Simulation summary

1. ordered Si0.5Ge0.5 [Cm], +3% axial strain in the [100] direction: Tersoff (force field) energy relative to the unstrained cell 7.323 meV/atom, uniaxial stress, positive in tension 3.390 GPa
2. MgBeSe4 [P21/c], on the lattice of MgBeTe4: HSE06@PBE calculated smallest direct gap 1.976 eV
3. ε-indium sulfide: PET-MAD-S 1.6 (machine-learned potential) (remark: without LO-TO splitting) highest zone-center phonon 345 cm-1 [measured: In2S3 (tetragonal defect spinel, I41/amd): highest zone-centre phonon = 367 cm⁻¹ (Raman scattering)]
4. PdBrCl [Cc], +1% axial strain in the [100] direction: rev-vdW-DF2 hole mass (harmonic mean over directions) 1.826 m_e, energy relative to the unstrained cell 0.095 meV/atom, uniaxial stress, positive in tension 0.235 GPa
5. VPtS2Se2 [P-3m1]: DFT-PBE magnetic moment 0.18 μB/atom
6. monoclinic BaBiO3 [C2/m], +3% biaxial strain in the (100) plane, other dimensions held: r2SCAN+D4 (remark: doubtful: the gap is so narrow that the bands may be crossed or inverted) calculated band gap 0.14 eV
7. YScSi2O7 [C2], +3.6% biaxial strain in the (001) plane: HSE03 calculated band gap 5.93 eV
8. Ag6InSn [P4/mmm], under biaxial strain of +3% in the (001) plane: DFT-PBE density of states within about 0.2 eV of the Fermi level 0.293 states/eV per atom
9. molybdenum triselenide [Pm-3m]: DFT-PBE formation energy 0.14 eV/atom
10. Al4PAs2Sb [Cm], lattice parameters set to Ga4PAs2Sb values: DFT (r2SCAN) calculated band gap 1.20 eV
11. Cd2AsBr [R3m]: optB88-vdW (remark: doubtful: the cell is unstable against strain in DFT) bulk modulus 33 GPa
12. B2 ScAg [Pm-3m]: DFT-PBE density 6.250 g/cm³, mean distance to the nearest neighbour 2.977 Å, lattice constant a 3.437 Å, mean distance from the Ag site to its 8 nearest neighbours 2.977 Å [measured: a = 3.412 Å (experimental lattice constant quoted from earlier work)]
13. HfMoN [P3m1]: DFT (LDA) density of states within about 0.2 eV of the Fermi level 0.296 states/eV per atom, mean Fermi velocity 5.990 10⁵ m/s
14. Si2CGe [P-6m2], at 1 GPa: rVV10 volume 21.0 Å³/atom
15. MoVB2 [I41md]: MACE-MPA-0 (machine-learned potential) formation energy -0.68 eV/atom
16. TaMoC2 [P4/mmm], -1% axial strain in the [110] direction: r2SCAN+D3(BJ) volume 10.6 Å³/atom
17. hexagonal-diamond germanium, uniaxially strained by +1% along [11-20], zero transverse strain: DFT (LDA) lowest optical phonon at the zone centre (negative if imaginary) 53.53 cm⁻¹
18. InGa2AlP4 [Amm2], under biaxial strain of -3% in the (100) plane, other dimensions fixed: GW (G0W0@PBE) calculated band gap 1.75 eV
19. SrVGe3O9 [P-6c2]: PBE+U lattice constant a 6.740 Å, lattice constant c 10.29 Å
20. Ga2Al5BN8 [P3m1], lattice parameters set to In2Al5BN8 values: DFT-PBE mean distance to the nearest neighbour 1.900 Å, mean distance from the Ga site to its 4 nearest neighbours 1.999 Å
21. InGa3Se2S2 [P3m1], -1% axial strain in the [11-20] direction: HSE06@PBE calculated smallest direct gap 1.656 eV
22. Cd2PI, sheet: PBE+D3(BJ) ionization potential 4.28 eV
23. Pb6S5Se [C2/m], at 1 GPa: DFT (LDA) volume 24.5 Å³/atom
24. ScTaMo2 [P2/m], under biaxial strain of -1% in the (001) plane: DFT-PBE lattice constant a 2.809 Å, lattice constant b 4.435 Å, lattice constant c 5.622 Å, density 10.01 g/cm³, mean distance to the nearest neighbour 2.754 Å, shortest distance from Ta to its first shell of neighbours 2.739 Å